Compound & Symmetry & Theory & Result & lab value \\
\hline
Fe2P-type Pt2Ge & P-62m & revPBE+D3 & a 6.742 Å; c 3.433 Å & a = 6.683, c = 3.527 Å (Fe2P type) \\
α-beryllium bromide & - & DFT (PBEsol) & a 5.880 Å; unit-cell parameter b 10.797 Å; c 5.515 Å & a = 5.569, b = 10.405, c = 5.543 Å (diffraction, on the paper's own axes) \\